beta-NaFeO2-type GeN₂Zn, +2% strain along the [100] axis, no transverse cell relaxation by r2SCAN meta-GGA (remark: without LO-TO splitting) => ω_max(Γ) 771 cm⁻¹ [expt.: unstrained GeN2Zn (Pna21): highest zone-centre phonon = 785.9 cm⁻¹ (single crystal, polarized micro-Raman)]